Simulation summary

Experiment gives W18O49 (P2/m) a = 18.334, b = 3.786, c = 14.044 Å (diffraction structure determination, on the paper's own axes). Within r2SCAN meta-GGA, monoclinic W18O49 is found to have a length of lattice vector b of 3.786 Å, a lattice parameter c of 17.723 Å and a crystallographic angle β of 110.64 deg.
In experiments on TlPbI3 (Cmcm), a = 4.625, b = 14.885, c = 11.857 Å (diffraction, on the paper's own axes). Within DFT (PBE), TlPbI3 in Cmcm, #63 is found to have a length of lattice vector b of 15.493 Å and a lattice parameter c of 11.991 Å.
In experiments on InI (Cmcm), a = 4.763, b = 12.781, c = 4.909 Å (diffraction, on the paper's own axes). InI in Cmcm, #63 was studied in r2SCAN meta-GGA, where its length of lattice vector b equals 12.875 Å.
In experiments on BeAl2O4 (Pnma), a = 9.404, b = 5.476, c = 4.427 Å (diffraction, on the paper's own axes). chrysoberyl (BeAl2O4) was studied in DFT (PBE), where its length of lattice vector b equals 5.529 Å and its lattice parameter c equals 4.463 Å.
Within r2SCAN meta-GGA, K2AgIn3Se6 in C2/c, #15 is found to have a length of lattice vector b of 11.765 Å, a lattice parameter c of 21.442 Å and a crystallographic angle β of 98.15 deg.
Within DFT (PBE), lorandite (TlAsS2) is found to have a length of lattice vector b of 11.646 Å, a lattice parameter c of 13.082 Å and a crystallographic angle β of 105.78 deg.
RbBa2P5O15 in Pc, #7 was studied in r2SCAN meta-GGA, where its length of lattice vector b equals 7.329 Å, its lattice parameter c equals 13.938 Å and its crystallographic angle β equals 128.49 deg.